At the r2SCAN level, BiAlIrO₆ (P3̄1c, #163) shows an atomic volume of 12 Å3/atom.

According to r2SCAN, BeIn₂S₄ (I4̄2m, #121) has an atomic volume of 23 Å3/atom.

At the PBE level, SrAu (Pm-3m) shows an atomic volume of 28 Å3/atom. Experiment gives SrAu (P21/m) a volume of 29.10 Å³/atom (diffraction).

According to r2SCAN, RbBeAuS₂ (Cccm, #66) has an atomic volume of 23 Å3/atom.

According to r2SCAN+rVV10, samarium disulfide (SmS₂) (P2₁/c, #14) has an atomic volume of 21 Å3/atom.

At the r2SCAN+rVV10 level, Bi2O2Se (Pnma) shows an atomic volume of 20 Å3/atom. In the lab, Bi2O2Se (I4/mmm) shows a volume of 18.49 Å³/atom (diffraction).

According to r2SCAN, K₃Gd₂Cu₂Mo₄O₂₀ (P1, #1) has an atomic volume of 16 Å3/atom.

According to r2SCAN, Cs₂PdI₅ (P4/mmm, #123) has an atomic volume of 47 Å3/atom.

At the r2SCAN level, MgZr₃H₈ (Pm3̄m, #221) shows an atomic volume of 9 Å3/atom.

According to r2SCAN, Co8Al (I4/mmm) has an atomic volume of 11 Å3/atom.

At the r2SCAN+D4 level, (H₃O)Cl₅ (Pmn2₁, #31) shows an atomic volume of 20 Å3/atom.

At the r2SCAN level, CoAlSi (I4/mmm) shows an atomic volume of 14 Å3/atom.

At the r2SCAN level, Mn3Ni4Al (P4/mmm) shows an atomic volume of 12 Å3/atom.

According to r2SCAN, K3InIr2O9 (P-3m1) has an atomic volume of 13 Å3/atom.

At the r2SCAN level, PtRh₂O₄ (I4₁/amd, #141) shows an atomic volume of 11 Å3/atom.

According to PBE, Ta₂Ge (Pnma, #62) has an atomic volume of 17 Å3/atom.

At the r2SCAN level, La₃Cu₃As₄ (C2/m, #12) shows an atomic volume of 22 Å3/atom.

According to r2SCAN, LaPt₂Al₂ (I4/mmm, #139) has an atomic volume of 20 Å3/atom.

According to r2SCAN, Ba₃TiO₅ (I4/mcm, #140) has an atomic volume of 18 Å3/atom.

At the r2SCAN level, Zn₃Ga₂Te₂O₁₂ (C2, #5) shows an atomic volume of 12 Å3/atom.

At the r2SCAN+U level, BaFe₂Ti₂O₈ (C2/m, #12) shows an atomic volume of 12 Å3/atom.

According to r2SCAN+U, K₂NaMoF₆ (Fm3̄m, #225) has an atomic volume of 15 Å3/atom. In the lab, it shows a volume of 15.36 Å³/atom (diffraction).

At the r2SCAN+rVV10 level, LiHo(CN2)2 (C2/c) shows an atomic volume of 12 Å3/atom.

At the r2SCAN level, BaAuF7 (P-1) shows an atomic volume of 15 Å3/atom.

According to r2SCAN+rVV10, PbMnI₄ (P2/m, #10) has an atomic volume of 38 Å3/atom.

At the r2SCAN+rVV10 level, Cs3(SeO4)F (P-43m) shows an atomic volume of 24 Å3/atom.

According to r2SCAN+rVV10, stibnite diantimony trisulfide has an atomic volume of 25 Å3/atom. Measurements on it find a volume of 24.22 Å³/atom (128 K, diffraction).

At the r2SCAN+rVV10 level, Be₂VO₄H (P3̄m1, #164) shows an atomic volume of 8 Å3/atom.

At the r2SCAN level, Mn₂GeAs₃ (Cc, #9) shows an atomic volume of 24 Å3/atom.

According to PBE, monoclinic gadolinium sesquioxide (C2/m, #12) has an atomic volume of 15 Å3/atom. As measured, Gd2O3 (Ia-3) has a volume of 15.70 Å³/atom (diffraction).

At the HSEsol level, ordered Cs₀.₇₅Rb₀.₂₅Br (R3̄m, #166) shows an atomic volume of 37 Å3/atom.

According to r2SCAN+rVV10, KIO (Cmcm, #63) has an atomic volume of 24 Å3/atom.